DFT results

When rhombohedral CrAgS$_{2}$ in R3m is calculated with GGA-PBEsol, the lattice parameter a is 3.475 angstrom and the unit-cell parameter c is 20.00 angstrom. Experimentally, it has a = 3.498, c = 20.537 Å (rhombohedral, 300 K, hexagonal setting, neutron powder diffraction).
We ran GGA-PBEsol on a neutral In vacancy in cubic In$_{4}$P$_{3}$Sb in P$\bar{4}$3m (cell size N$_{atoms}$ = 32) (remark: doubtful) and found that its total magnetic moment per cell is 0.464 Bohr magnetons and its largest single-site spin moment (m$_{max}$) is 0.031 Bohr magnetons.
We ran PBE+D3(BJ) on a sheet of monoclinic BiSb$_{3}$Se$_{2}$Te$_{4}$ in Cm (2 monolayers) and found that its cleavage energy E$_{cl}$ is 0.45 J/m2.
When monoclinic AlAgTe$_{2}$ in Pm is calculated with GGA-PBEsol, the lattice parameter a is 7.415 angstrom, the lattice constant b is 7.795 angstrom and the unit-cell parameter c is 7.469 angstrom.